HSE predicts that KSrAsCl6 (P312) has a theoretical least direct gap of 4.53 eV, a theoretical band gap with spin-orbit coupling of 4.35 eV and a theoretical least direct gap with spin-orbit coupling of 4.42 eV.
Experiment gives Mg3SbN (Pm-3m) a smallest direct gap of 1.3 eV (film, 295 K, optical absorption onset). HSE predicts that Mg3SbN (Pm-3m) has a theoretical least direct gap of 1.56 eV, a theoretical band gap with spin-orbit coupling of 1.25 eV and a theoretical least direct gap with spin-orbit coupling of 1.40 eV.
HSE predicts that La₂MoO₄(SeO₃)₂ (P1̄, no. 2) has a theoretical least direct gap of 4.62 eV and a theoretical band gap with spin-orbit coupling of 4.59 eV.
HSE gives Cs2La4Cu4S9 (C2/m) a theoretical least direct gap of 1.51 eV and a theoretical band gap with spin-orbit coupling of 1.37 eV.
HSE gives Na2InBS4 (I-4) a theoretical least direct gap of 3.60 eV and a theoretical band gap with spin-orbit coupling of 3.60 eV.
HSE predicts that AgP4N7 (Pmn21) has a theoretical least direct gap of 4.69 eV and a theoretical band gap with spin-orbit coupling of 4.67 eV.
When Cu2ZnGeSe4 (phase not stated) is measured, the band gap is 1.63 eV (direct). When Cu2ZnGeSe4 (I-4) is measured, the band gap is 1.38 eV (powder, diffuse reflectance). HSE predicts that stannite Cu₂ZnGeSe₄ has a theoretical least direct gap of 0.81 eV, a theoretical band gap with spin-orbit coupling of 0.72 eV and a theoretical least direct gap with spin-orbit coupling of 0.72 eV.
HSE predicts that RbAuO (rubidium gold oxide) (I4/mmm, no. 139) has a theoretical least direct gap of 2.80 eV, a theoretical band gap with spin-orbit coupling of 2.65 eV and a theoretical least direct gap with spin-orbit coupling of 2.70 eV.